Simulation summary

Q: What does r2SCAN give for rhombohedral GdInF₆ (R3̄, no. 148)?
A: The volume is 19 Å³/atom.

Q: What does r2SCAN give for triclinic CuU₃O₁₀ (P1̄, no. 2)?
A: The volume is 15 Å³/atom.

Task: estimate the PBE result for cubic TmPd₂Pb (Fm3̄m, no. 225).
Answer: volume 20 Å³/atom

Task: estimate the PBE result for cubic ThICl₃ (I2₁3, no. 199).
Answer: volume 44 Å³/atom

Q: What does r2SCAN give for tetragonal Ce₂NiN₂ (I4/mmm, no. 139)?
A: The volume is 15 Å³/atom.

Q: What does r2SCAN+rVV10 give for rhombohedral RbTlAc₂Te₄ (R3̄m, no. 166)?
A: The volume is 41 Å³/atom.

Task: estimate the r2SCAN result for CuFe2O4 (Cm).
Answer: volume 10 Å³/atom

Task: estimate the r2SCAN result for trigonal Sc₃C₂Cl (P3̄m1, no. 164).
Answer: volume 15 Å³/atom

Q: What does r2SCAN+rVV10 give for orthorhombic CsGaSnTe₄ (I222, no. 23)?
A: The volume is 42 Å³/atom.

Task: estimate the r2SCAN result for tetragonal LuZrSb (I4/mmm, no. 139).
Answer: volume 24 Å³/atom

Q: What does PBE give for hexagonal Zr₅Sn₃N (P6₃/mcm, no. 193)?
A: The volume is 20 Å³/atom.

Task: estimate the PBE result for rhombohedral vanadium(III) chloride (R3̄, no. 148).
Answer: volume 28 Å³/atom

Q: What does r2SCAN give for LiY2NiO6 (P21/c)?
A: The volume is 10 Å³/atom.

Q: What does r2SCAN+U give for tetragonal Rb₂MnICl₃ (I4mm, no. 107)?
A: The volume is 33 Å³/atom.

Task: estimate the PBEsol result for monoclinic thorium titanate (C2/m, no. 12).
Answer: volume 13 Å³/atom
Experimentally, ThTi2O6 (C2/m) has a volume of 12.84 Å³/atom (diffraction).

Task: estimate the r2SCAN result for orthorhombic Mg₂Cu (Fddd, no. 70).
Answer: volume 18 Å³/atom
As measured, it has a volume of 18.22 Å³/atom (diffraction).

Task: estimate the r2SCAN result for cubic ordered CaMg₀.₅Zn₁.₅ (P4₁32, no. 213).
Answer: volume 21 Å³/atom

Q: What does r2SCAN give for monoclinic Cr₂WMoO₈ (C2, no. 5)?
A: The volume is 10 Å³/atom.

Q: What does r2SCAN give for HfW2C3 (P-3m1)?
A: The volume is 11 Å³/atom.

Q: What does r2SCAN+U give for orthorhombic WICl₂ (Fdd2, no. 43)?
A: The volume is 31 Å³/atom.

Q: What does r2SCAN+U give for monoclinic potassium chromium trifluoride?
A: The volume is 15 Å³/atom.
When it is measured, the volume is 14.55 Å³/atom (diffraction).

Q: What does r2SCAN give for monoclinic La₆CoBi₂ (P2₁/c, no. 14)?
A: The volume is 34 Å³/atom.

Q: What does r2SCAN+U give for monoclinic Hg₂FeWO₆ (C2/m, no. 12)?
A: The volume is 18 Å³/atom.

Q: What does PBE give for ZrCo5 (P6/mmm)?
A: The volume is 13 Å³/atom.

Q: What does PBE give for hexagonal SrHg₃ (P6₃/mmc, no. 194)?
A: The volume is 28 Å³/atom.

Task: estimate the r2SCAN+U result for tetragonal Fr₂NiPdF₆ (P4/mmm, no. 123).
Answer: volume 16 Å³/atom

Task: estimate the HSE06 result for hexagonal KMg(CO₃)F (P6̄c2, no. 188).
Answer: volume 13 Å³/atom

Q: What does r2SCAN give for hexagonal BaNi₃In₅ (P6/mmm, no. 191)?
A: The volume is 23 Å³/atom.

Task: estimate the PBE result for hexagonal Fe₃Sn.
Answer: volume 14 Å³/atom
In experiments on it, the volume is 13.98 Å³/atom (diffraction).

Q: What does r2SCAN give for triclinic PdCr₂O₄ (P1̄, no. 2)?
A: The volume is 11 Å³/atom.

Q: What does r2SCAN+rVV10 give for rhombohedral potassium tetraselenoantimonate (R3c, no. 161)?
A: The volume is 31 Å³/atom.
When it is measured, the volume is 31.74 Å³/atom (diffraction).

Q: What does r2SCAN give for rhombohedral Ca₃PbHfO₆ (R3̄c, no. 167)?
A: The volume is 14 Å³/atom.